DFT results

Calculations on Ta4WRe [P4/mmm] with DFT (PBEsol) (remark: without LO-TO splitting) yield a highest optical phonon frequency at Γ of 202 1/cm.
With r2SCAN meta-GGA, we obtain for Li2RaPbSe4 [I-42m] (same cell size and shape as Li2RaGeSe4) (remark: without LO-TO splitting) a highest optical phonon frequency at Γ of 326 1/cm.
Calculations on Ga4AlAs3Sb2 [R3m] ((10-10) biaxial strain, ε = +1.2%) with DFT (PBEsol) (remark: without LO-TO splitting) yield a highest optical phonon frequency at Γ of 348 1/cm.
Calculations on Li2SnBr6 [R-3] (at 4 GPa) with SevenNet-0+D3(BJ) (machine-learned potential) (remark: without LO-TO splitting) yield a highest optical phonon frequency at Γ of 302 1/cm.
With PET-OMat-S (machine-learned potential), we obtain for Mn3Co4Ge [I4/mmm] (+1.6% biaxial strain in the (100) plane) (remark: without LO-TO splitting) a highest optical phonon frequency at Γ of 281 1/cm.
Calculations on Sr2H2BrI [P4mm] with r2SCAN meta-GGA (remark: without LO-TO splitting) yield a highest optical phonon frequency at Γ of 920 1/cm.
Calculations on Hf2TiTaN [P4/mmm] with HSE06 hybrid DFT (remark: without LO-TO splitting) yield a highest optical phonon frequency at Γ of 557 1/cm.
With DFT (PBEsol), we obtain for PbZn3S3Te [P3m1] (same cell size and shape as HgZn3S3Te) (remark: without LO-TO splitting) a highest optical phonon frequency at Γ of 369 1/cm.
Calculations on ZnO [Pm-3n] with r2SCAN meta-GGA (remark: without LO-TO splitting) yield a highest optical phonon frequency at Γ of 664 1/cm. In the lab, ZnO (P63mc) shows a highest zone-centre phonon of 552 cm⁻¹ (the silent B1 mode, at 10 K, by inelastic neutron scattering, on a single crystal).
With r2SCAN meta-GGA, we obtain for ordered Hg0.2Zn0.8Te [I-4m2] ([100]–[001] shear strain: +2.4%) (remark: without LO-TO splitting) a highest optical phonon frequency at Γ of 194 1/cm.
Calculations on CoCu8 [I4/mmm] (same cell size and shape as CoNi8) with DFT (PBEsol) (remark: without LO-TO splitting) yield a highest optical phonon frequency at Γ of 283 1/cm.
Calculations on aluminum chloride [R-3] (at 3 GPa) with r²SCAN+D3(BJ) (remark: without LO-TO splitting) yield a highest optical phonon frequency at Γ of 459 1/cm.
Calculations on Ge3S4Se2 [P3m1] with HSE06+D3(BJ) (remark: without LO-TO splitting) yield a highest optical phonon frequency at Γ of 417 1/cm.
With HSE06 hybrid DFT, we obtain for Ti2Ag [I4/mmm] (remark: without LO-TO splitting) a highest optical phonon frequency at Γ of 307 1/cm.
Calculations on MgTiCuZn [F-43m] (at 15 GPa) with r2SCAN meta-GGA (remark: without LO-TO splitting) yield a highest optical phonon frequency at Γ of 346 1/cm.
Calculations on strontium peroxide [Immm] with MACE-MPA-0 (machine-learned potential) (remark: without LO-TO splitting) yield a highest optical phonon frequency at Γ of 849 1/cm. In experiments on SrO2 (I4/mmm), the highest zone-centre phonon is 865 cm⁻¹ (powder, Raman).
With r2SCAN meta-GGA, we obtain for Ca2MgN2 [C2/m] (remark: without LO-TO splitting) a highest optical phonon frequency at Γ of 572 1/cm.
Calculations on RbAgH2Cl4 [I222] with MACE-MPA-0 (machine-learned potential) (remark: without LO-TO splitting) yield a highest optical phonon frequency at Γ of 925 1/cm.
Calculations on iron monoboride [Cmcm] ((001) biaxial strain, ε = +2.4%) with DFT (PBEsol) (remark: without LO-TO splitting) yield a highest optical phonon frequency at Γ of 771 1/cm.
Calculations on KNa2SbSe3S [Cm] with PET-MAD-S 1.6 (machine-learned potential) (remark: without LO-TO splitting) yield a highest optical phonon frequency at Γ of 364 1/cm.
With r2SCAN meta-GGA, we obtain for In4NAs3 [Pmm2] (remark: without LO-TO splitting) a highest optical phonon frequency at Γ of 479 1/cm.
Calculations on wurtzite Si0.5Ge0.5 ([11-20]–[0001] shear strain: +2.4%) with DFT-LDA (remark: without LO-TO splitting) yield a highest optical phonon frequency at Γ of 415 1/cm. As measured, Si0.5Ge0.5 (diamond-type random alloy, Fd-3m) has a highest zone-centre phonon of 490 cm⁻¹ (film, 300 K, Raman scattering).
Calculations on ordered Sn0.25Si0.375Ge0.375 [Pm] (+1% axial strain in the [001] direction) with DFT (PBEsol) (remark: without LO-TO splitting) yield a highest optical phonon frequency at Γ of 381 1/cm.
With r2SCAN meta-GGA, we obtain for Sc3Y2Al2N7 [R-3m] (remark: without LO-TO splitting) a highest optical phonon frequency at Γ of 700 1/cm.